[DFT-PBEsol] B3 ZnO, biaxial ε∥ = +1.2%, (001) plane: cell volume per atom = 11.9 Å³ per atom [expt.: unstrained ZnO (P63mc): volume 11.80 Å³/atom (diffraction)]
[DFT-r2SCAN] fluorite-type PtSn2 [Fm-3m]: cell volume per atom = 22.7 Å³ per atom [expt.: volume 22.25 Å³/atom (diffraction)]